Task: estimate the r²SCAN result for the hafnium carbide Hf<sub>2</sub>C (P-3m1) (remark: doubtful).
Answer: formation energy from the elements -0.79 eV/atom

Q: What does r²SCAN give for the Nb-Ru-Ir-Cu compound NbRuIrCu (Pmmm)?
A: The cell volume per atom is 14.2 Å³ per atom.

Task: estimate the LDA result for PdAu (P-3m1) (3 + 3 superlattice).
Answer: electronic density of states near the Fermi level (within about 0.4 eV) 0.827 states/eV per atom

Q: What does r²SCAN give for the Sc-Ru-Li-Cu compound Sc<sub>4</sub>Ru<sub>2</sub>LiCu (P4/nmm) ((2,2) superlattice)?
A: The calculated E<sub>g</sub> is 0.00 eV.

Q: What does PET-OMat-S (machine-learned potential) give for the Pd-Ni compound PdNi<sub>3</sub> (P6<sub>3</sub>/mmc)?
A: The compression modulus is 187 GPa.

Q: What does r²SCAN give for orthorhombic IrSi?
A: The cell volume per atom is 14.1 Å³ per atom.
As measured, it has a volume of 13.99 Å³/atom (diffraction).

Task: estimate the PBEsol result for Zr<sub>6</sub>GeBi<sub>2</sub> (P-6).
Answer: electronic density of states near the Fermi level (within about 0.4 eV) 0.742 states/eV per atom

Q: What does PET-MAD-S 1.6 (machine-learned potential) give for ordered Ta<sub>0.5</sub>Nb<sub>0.5</sub>Au<sub>4</sub>Ag (P4/mmm) ((1,1) superlattice)?
A: The cell volume per atom is 17.7 Å³ per atom.

Task: estimate the LDA result for a two-dimensional crystal of PbAt<sub>2</sub> (bilayer, 180° twist, At above subsurface At).
Answer: E<sub>vac</sub> − E<sub>VBM</sub> 6.02 eV

Task: estimate the LDA result for the Y-Zr-Co-Al compound YZrCo<sub>2</sub>Al (Imm2).
Answer: electronic density of states near the Fermi level (within about 0.4 eV) 0.986 states/eV per atom

Q: What does PET-OMat-S (machine-learned potential) give for Hf2GaB (R3m)?
A: The cell volume per atom is 17.7 Å³ per atom.

Task: estimate the r²SCAN result for the tantalum silicide TaSi<sub>2</sub> (Pnma).
Answer: theoretical density 8.620 g/cc, mean nearest-neighbour (NN) spacing 2.515 Å, a 6.225 Å, b lattice parameter 3.327 Å, lattice parameter c 8.823 Å and mean bond length at the Si site for 12-fold coordination 2.827 Å
In the lab, TaSi2 (P6222) shows a density of 9.14 g/cm³ (given as specific gravity).

Q: What does HSE06 give for the Fe-Pt-Ni compound Fe<sub>3</sub>Pt<sub>4</sub>Ni (I4/mmm) (remark: doubtful: it includes the strain energy of another functional's geometry)?
A: The formation energy from the elements is -0.49 eV/atom.

Task: estimate the r2SCAN+D3(BJ) result for ordered GaTe<sub>0.25</sub>Se<sub>0.25</sub>S<sub>0.5</sub> (P3m1) ((1,1) superlattice).
Answer: theoretical density 4.684 g/cc, mean nearest-neighbour (NN) spacing 2.428 Å, a 3.753 Å, lattice parameter c 15.97 Å, mean bond length at the Te site for 3-fold coordination 2.578 Å and mean bond length at the Se site for 3-fold coordination 2.453 Å

Q: What does WC give for the Sc-Au-Ag-Cd compound Sc<sub>4</sub>AuAg<sub>2</sub>Cd (R-3m)?
A: The electronic density of states near the Fermi level (within about 0.4 eV) is 0.979 states/eV per atom.

Q: What does rMS-RPBEl give for ordered MnFe<sub>2</sub>Sn<sub>0.5</sub>Si<sub>0.5</sub> (P4/mmm) ((1,1) superlattice)?
A: The magnetization M is 0.75 μB/atom.

Q: What does r²SCAN give for MoAsP (Pmc2<sub>1</sub>) ((1,1) superlattice)?
A: The electronic density of states near the Fermi level (within about 0.4 eV) is 0.201 states/eV per atom.

Task: estimate the PET-MAD-S 1.6 (machine-learned potential) result for BSiGeAs (I2<sub>1</sub>2<sub>1</sub>2<sub>1</sub>) ((1,1) superlattice).
Answer: formation energy from the elements -0.01 eV/atom

Task: estimate the r²SCAN result for Al<sub>2</sub>PBi (R-3m).
Answer: reflectivity at 589 nm 46.83 %, n(589 nm) 3.301, absorption index k at 589 nm 2.517, n(193 nm) 0.830 and absorption index k at 193 nm 2.561

Q: What does r²SCAN give for Ag2ZnCdInGa (Pm) (1 + 1 superlattice)?
A: The formation energy from the elements is 0.05 eV/atom.

Q: What does PBEsol give for the barium magnesium zinc nitride Ba<sub>2</sub>MgZnN (P4/mmm)?
A: The formation energy from the elements is -0.29 eV/atom.

Task: estimate the WC result for fluorite-type PtAl2 (Fm-3m).
Answer: formation energy from the elements -0.87 eV/atom
In the lab, it shows a formation enthalpy of -252 kJ/mol (quoted from the de Boer and Pretorius compilations).

Task: estimate the BLYP result for the aluminum vanadium oxide AlVO<sub>4</sub> (Fd-3m).
Answer: harmonic average of the effective mass of holes over crystal directions 1.443 mₑ

Q: What does TASK give for Pb<sub>2</sub>H<sub>2</sub>O<sub>2</sub>ClBr (P3m1)?
A: The harmonic average of the effective mass of holes over crystal directions is 1.929 mₑ and the median energy of optical transitions is 7.904 eV.

Task: estimate the r²SCAN result for AlB2-type YB2 (P6/mmm).
Answer: formation energy from the elements -0.64 eV/atom

Task: estimate the LDA result for SnPbBi2O4Cl2 (Amm2).
Answer: CBM effective mass 0.29 mₑ

Task: estimate the PBEsol result for Os2MnCoSn8 (P4212) (2 + 2 superlattice).
Answer: cell volume per atom 19.0 Å³ per atom

Q: What does PBEsol give for ordered TlAgSe<sub>0.5</sub>S<sub>0.5</sub> (P4mm) ((1,1) superlattice) (remark: doubtful: the gap is so narrow that the bands may be inverted)?
A: The CBM effective mass is 0.13 mₑ.

Task: estimate the HSE06 result for the sodium copper manganese telluride NaCuMnTe<sub>2</sub> (P3m1).
Answer: formation energy from the elements -0.69 eV/atom

Task: estimate the PET-OMat-S (machine-learned potential) result for Sb<sub>3</sub>S<sub>2</sub> (R-3m).
Answer: cell volume per atom 26.1 Å³ per atom

Task: estimate the PET-OMAD-S (machine-learned potential) result for the Cu-Al compound Cu<sub>2</sub>Al (Pnma).
Answer: cell volume per atom 12.3 Å³ per atom

Q: What does MACE-MPA-0 (machine-learned potential) give for RuNb<sub>5</sub>SiGe (P-4m2) ((2,2) superlattice)?
A: The compression modulus is 204 GPa.